Computed values

We ran SevenNet-0 (machine-learned potential) on Ta₂SnSe₄ (Imm2, orthorhombic) and found that its bulk modulus K is 53 GPa.
We ran MACE-MPA-0 (machine-learned potential) on Mg₆GeO₈ (Fm3̄m, cubic) (+1.6% (001) biaxial strain) and found that its energy relative to the unstrained structure is 3.816 meV per atom and its mean in-plane stress σ∥ (positive = tensile) is 3.608 GPa.
We ran GGA-PBEsol on Ce₂O₂S (P3̄m1, trigonal) and found that its largest local spin magnetic moment μ_spin is 0.777 μ_B.
We ran rVV10 on C₁₆H₈N₂ (P1̄, triclinic) (P = 3 GPa) and found that its calculated smallest direct gap is 1.191 eV.
We ran r²SCAN on Ta₂Se₃ (P2₁/m, monoclinic) (+1.5% equibiaxial strain in (100), other strain components zero) and found that its ⟨dNN⟩ is 2.584 Å, its d_min(Se–first shell) is 2.517 Å and its maximum first-shell bond length around selenium is 3.145 Å.
We ran LDA on Ir₃Si₂ (P3̄m1, trigonal) (-1% (0001) biaxial strain) and found that its mean density of states in a window of roughly ±0.2 eV centred on EF is 0.203 states/eV per atom, its energy relative to the unstrained structure is 3.272 meV per atom and its mean in-plane stress σ∥ (positive = tensile) is -3.649 GPa.
When Mn₃Fe₂Co₃ (Pmm2, orthorhombic) is calculated with GGA-PBEsol (remark: doubtful), the ΔHf is -0.03 eV atom⁻¹.
When V₂NbCo₃ (P4/mmm, tetragonal) is calculated with GGA-PBEsol, the ΔHf is -0.13 eV atom⁻¹.
We ran HSE06 on ZrV3O6 (R-3) (on the lattice of ZrNb3O6) and found that its largest local spin magnetic moment μ_spin is 1.878 μ_B.
When RuNiAl (Cmcm, orthorhombic) is calculated with MACE-MPA-0 (machine-learned potential), the Voigt–Reuss–Hill shear modulus is 57.99 GPa, the Hill-averaged Young's modulus is 156.9 GPa, the polycrystalline Poisson's ratio ν (Hill average) is 0.353, the polycrystalline P-wave velocity is 5.649 km s⁻¹, the transverse sound velocity vt of the polycrystalline aggregate is 2.692 km s⁻¹ and the Debye temperature ΘD from the average sound velocity is 384.2 K.
When CaLaGaSn (Amm2, orthorhombic) is calculated with HSE06, the ΔHf is -0.74 eV atom⁻¹.
When C₈H₆N₂O₂Te₄ (P1̄, triclinic) (+3% (010) biaxial strain) is calculated with HSEsol, the calculated electronic band gap is 0.27 eV.
When HfNiGe (P21/m) is calculated with GGA-PBEsol, the ΔHf is -0.81 eV atom⁻¹.
We ran WC on Ca3Y (Cmmm) (at 2 GPa) and found that its V/N is 33.7 Å³/atom.
We ran LDA on Ag₆HgGa (P4/mmm, tetragonal) and found that its mean density of states in a window of roughly ±0.2 eV centred on EF is 0.306 states/eV per atom.
When SrZrO3 (Pnma) (+3% biaxial strain in the (100) plane) is calculated with HSE06, the unit cell dimension a is 5.696 Å, the cell length b is 8.437 Å, the cell length c is 5.952 Å, the calculated density is 5.268 g/cm3, the ⟨dNN⟩ is 2.203 Å and the d_min(Sr–first shell) is 2.586 Å. As measured, SrZrO3 (orthorhombic perovskite, Pnma) has a = 5.821, b = 8.208, c = 5.801 Å (Pnma setting, powder XRD, on the paper's own axes). As measured, unstrained SrZrO3 (Pnma) has a density of 5.48 g/cm³.